## NaCaIrH6 (space group F-43m, #216)
DFT-r2SCAN results
E_form: -0.65 eV/atom

## K2PbO3 (space group Cmc21, #36)
DFT-r2SCAN results
E_form: -1.37 eV/atom

## In5Bi2 (space group C2/m, #12)
r2SCAN+rVV10 results
E_form: 0.04 eV/atom

## Hf3N (space group R-3c, #167)
r2SCAN+rVV10 results
E_form: -1.07 eV/atom

## Lu24Cu23SbO72 (space group P-1)
r2SCAN+U results
E_form: -2.29 eV/atom

## NiW23N48 (space group P1, #1)
r2SCANh results
E_form: -0.13 eV/atom

## Sr2CaRh (space group Cmcm, #63)
DFT-r2SCAN results
E_form: -0.20 eV/atom

## P2S3 (space group P21/c, #14)
r2SCAN+rVV10 results
E_form: -0.19 eV/atom
experiment: P2S3 (phase not stated): formation enthalpy = -19.2 kcal/mol (relative to white phosphorus)

## trigonal Y2O2S
optB86b-vdW results
E_form: -3.40 eV/atom

## rock-salt CdO
DFT-r2SCAN results
E_form: -1.26 eV/atom
experiment: formation enthalpy = -258.4 kJ/mol (298 K, Kubaschewski thermochemical tables)

## Ca2BiO2(AsO4) (space group Cmc21, #36)
DFT-r2SCAN results
E_form: -2.30 eV/atom

## AgGa5O8 (space group F-43m)
r2SCAN+rVV10 results
E_form: -1.80 eV/atom

## Co2Pd3 (space group R-3m)
DFT-r2SCAN results
E_form: 0.05 eV/atom

## LaBN2 (space group P-1, #2)
DFT-r2SCAN results
E_form: -1.56 eV/atom

## Al32Ge15CS16 (space group P-4, #81)
r2SCANh results
E_form: -0.52 eV/atom

## Al (space group Fd-3m, #227), spin polarisation off
DFT-r2SCAN results
E_form: 0.18 eV/atom